## IrCu in P4/nmm
r2SCAN meta-GGA results
calculated band gap E_g: 0.00 eV

## Cs4Li4PoTe3 in I4mm
DD-r2SCANH results
calculated band gap E_g: 3.70 eV

## ReFeB2 in Amm2, keeping the MnFeB2 lattice
r2SCAN meta-GGA results
calculated band gap E_g: 0.00 eV

## CsPbCl3 in I4/mcm
HSE06 hybrid DFT results
calculated band gap E_g: 3.09 eV

## MgSnPAs in Cc
B3PW91 results
calculated band gap E_g: 1.93 eV

## MgPb3SeTe3 in R3m
HSE06 hybrid DFT results
calculated band gap E_g: 1.06 eV

## GaAl3N4 in C2/m, under 8 GPa
WC results
calculated band gap E_g: 3.39 eV
experimental value: Al0.75Ga0.25N (alloy, wurtzite, P63mc): band gap = 5.25 eV (film, 300 K, deep-UV photoluminescence)

## WCu6Sn in P4/mmm, keeping the WRh6Sn lattice
HSE06 hybrid DFT results
calculated band gap E_g: 0.00 eV

## AuCd2InS4 in I-42m
rev-vdW-DF2 results
calculated band gap E_g: 0.00 eV

## Cs2MgI3Br in Immm
GW (G₀W₀@HSE06) results
calculated band gap E_g: 5.32 eV

## Ga4AlP4Sb in Imm2, -2% biaxial strain in the (001) plane
rSCAN results
calculated band gap E_g: 0.75 eV

## WAl2 in Cmcm
LDA (VWN) results
calculated band gap E_g: 0.00 eV

## Ba2Ag5BiSe5S in Cm
DD-RSH-CAM+SOC results
calculated band gap E_g: 1.40 eV

## Co3NiSi8 in Pm-3m, +4.5% biaxial strain in the (110) plane, other dimensions held
HISS results
calculated band gap E_g: 0.00 eV

## W2B3 in Imm2
HSE06 hybrid DFT results
calculated band gap E_g: 0.00 eV

## Mg2ZnO3 in Cmcm
mBJ results
calculated band gap E_g: 4.14 eV